Computed values

Q: What does hybrid DFT (HSE06) give for Rb2WBr2I4 (I4/mmm) (remark: doubtful: a missing or small moment may come from starting with too little spin, or none)?
A: The calculated smallest direct gap is 0.475 eV.

Task: estimate the MS0 result for PoSe3 (Im-3m) (+1.5% biaxial strain in the (001) plane) (remark: doubtful).
Answer: energy relative to the unstrained cell 3.866 meV/atom

Q: What does hybrid DFT (HSE06) give for La2CdPtO6 (R-3) (+2.4% uniaxial strain along [1-100])?
A: The calculated band gap is 3.4 eV.

Task: estimate the hybrid DFT (HSE06) result for SrV2O6 (P-31m).
Answer: lattice constant a 4.958 Å, lattice constant c 5.361 Å, density 4.154 g/cm³ and mean distance to the nearest neighbour 1.931 Å

Q: What does vdW-DF-C09 give for triclinic CuWO4 (P-1) (+1% uniaxial strain along [001])?
A: The calculated band gap is 0.0 eV.
When unstrained CuWO4 (triclinic, wolframite-related, P-1) is measured, the band gap is 2.3 eV (300 K, optical absorption).

Q: What does MACE-MPA-0 (machine-learned potential) give for Ta2NiAs (P21/m) (+2% biaxial strain in the (100) plane)?
A: The volume is 16 Å³/atom.

Task: estimate the hybrid DFT (HSE06) result for CeAs5 (P21/m).
Answer: calculated band gap 0.0 eV

Task: estimate the DFT-PBEsol result for Hf6Bi2As (P-62m).
Answer: bulk modulus 118 GPa

Task: estimate the DFT (r2SCAN) result for VPtS3Se (P3m1) (spins ferromagnetic).
Answer: density of states within about 0.4 eV of the Fermi level 0.353 states/eV per atom, spin polarisation near the Fermi level 76.13 % and largest spin moment on one atom 1.322 μB

Task: estimate the r²SCAN+rVV10 result for TiMo2S8 (C2/m).
Answer: formation energy -0.6 eV/atom

Task: estimate the DFT-PBEsol result for Cd3Hg2Se3TeS (Cm).
Answer: volume 29 Å³/atom

Q: What does hybrid DFT (HSE06) give for Ga4B3P7 (R3) (on the lattice of Ga4B3As7)?
A: The mean distance to the nearest neighbour is 2.169 Å and the mean distance from the P site to its first shell of neighbours is 2.147 Å.

Q: What does r²SCAN+SOC give for Hf2Sn (I4/mmm) (+1.5% biaxial strain in the (001) plane)?
A: The calculated band gap is 0.0 eV.

Q: What does DFT-PBEsol give for TiNiPtAl (F-43m)?
A: The formation energy is -0.8 eV/atom.

Q: What does DFT-PBEsol give for BaCo2Si2 (I4/mmm)?
A: The volume is 18 Å³/atom.

Task: estimate the hybrid DFT (HSE06) result for Hg2Mg3Se4Te (Imm2).
Answer: calculated smallest direct gap 1.139 eV

Task: estimate the GFN1-xTB (tight binding) result for InAl4As4Sb (I-4m2) (remark: without LO-TO splitting).
Answer: highest zone-center phonon 372 cm-1

Q: What does PET-OMat-S (machine-learned potential) give for Co7Al2 (P-3m1)?
A: The elastic constant C44 is 59.10 GPa, the Poisson's ratio (Hill average) is 0.345, the longitudinal speed of sound in a polycrystal is 5.858 km/s, the transverse speed of sound in a polycrystal is 2.849 km/s and the elastic Debye temperature is 424.1 K.

Q: What does DFT (r2SCAN) give for CdSiBr6 (R-3)?
A: The density is 4.713 g/cm³, the mean distance to the nearest neighbour is 2.471 Å, the lattice constant a is 6.528 Å, the lattice constant c is 17.75 Å and the mean distance from the Br site to its first shell of neighbours is 2.421 Å.

Task: estimate the hybrid DFT (HSE06) result for 14H-SiC (P3m1).
Answer: calculated smallest direct gap 3.934 eV
Experiment gives SiC (cubic, F-43m) a smallest direct gap of 6.0 eV (300 K).

Q: What does rSCAN give for ScFeO3 (R-3c) (remark: doubtful: it includes the strain energy of another functional's geometry)?
A: The formation energy is -2.6 eV/atom.

Task: estimate the DFT (r2SCAN) result for MgAg2SnTe3Se (Ama2).
Answer: energy relative to the Cm order with 50% unlike pairs 4.370 meV/atom

Task: estimate the DFT (r2SCAN) result for MnFePtNi5 (Amm2).
Answer: density of states within about 0.2 eV of the Fermi level 0.435 states/eV per atom, spin polarisation near the Fermi level -35.61 %, shear modulus (Hill average) 99.41 GPa, Young's modulus (Hill average) 256.1 GPa, largest spin moment on one atom 3.734 μB and Poisson's ratio (Hill average) 0.288

Task: estimate the DFT (r2SCAN) result for Sr8SnPbO12 (R-3).
Answer: lattice constant a 9.982 Å, lattice constant c 12.12 Å, density 5.806 g/cm³, mean distance to the nearest neighbour 2.291 Å, shortest distance from Sr to its first shell of neighbours 2.486 Å and longest distance from Sr to its first shell of neighbours 2.924 Å